| crystal | space group | system | functional | result | observed |
|---|---|---|---|---|---|
| NbHfZr₂Se₈ | #12 | under biaxial strain of -1% in the (100) plane | r2SCAN | electronic density of states near the Fermi level (within about 0.4 eV) 0.330 states/eV per atom | - |
| Zr2ZnIn | I4/mmm | - | HSE06 | cell volume per atom 20 Å3/atom | - |
| CuKSe | #63 | - | HSE12s | cell volume per atom 29 Å3/atom | CuKSe (P63/mmc): volume = 24.06 Å³/atom (diffraction) |
| ordered LiIn₀.₅Al₀.₅S₂ | #82 | - | EV93 | CBM effective mass 0.51 m_0 | - |
| MgPt4PdSb | P4/mmm | - | PET-OMat-S (machine-learned potential) | cell volume per atom 17 Å3/atom | - |
| rock-salt YN | Fm-3m | -1.5% uniaxial strain along [001] | HSE06 | lowest Γ-point phonon frequency excluding acoustic modes (imaginary reported as negative) 180.5 cm-1 | - |
| Sr2MnO3 | Immm | -0.5% uniaxial strain along [010] | r2SCAN | lowest Γ-point phonon frequency excluding acoustic modes (imaginary reported as negative) 125.5 cm-1 | - |
| Sn₃HfSSe₇ | #156 | (0001) biaxial strain, ε∥ = +2.4%, ε⊥ = 0 | HSE06+D3(BJ) | calculated Eg^dir 1.605 eV; E_strain 12.99 meV per atom; direction-averaged in-plane stress σip (positive for tension) 3.418 GPa | - |
| Al₂InNP₂ | #44 | under 8 GPa pressure | PET-OMat-S (machine-learned potential) | cell volume per atom 17 Å3/atom | - |
| Ga₂Pt₂ScSr | #164 | - | PBEsol | elastic tensor component C33 98.41 GPa; elastic tensor component C44 21.20 GPa; direction-averaged ωp 4.645 eV; Drude ħω_p (ab-plane component) 5.328 eV; bare c-axis plasma frequency ωp,c 2.820 eV; orientationally averaged ρλ figure of merit 13.31 10⁻¹⁶ Ω m² | - |
| TbNaO₂ | #141 | - | PET-OMat-S (machine-learned potential) | lowest Γ-point phonon frequency excluding acoustic modes (imaginary reported as negative) 75.07 cm-1 | - |
| ZrSi₃C₄ | #38 | - | r2SCAN | density ρ 3.918 g/cm³; mean NN distance 1.922 Å; unit-cell parameter a 3.197 Å; b-axis length 6.506 Å; c 9.108 Å; Zr-site bond length averaged over the 4 nearest neighbours 2.111 Å | - |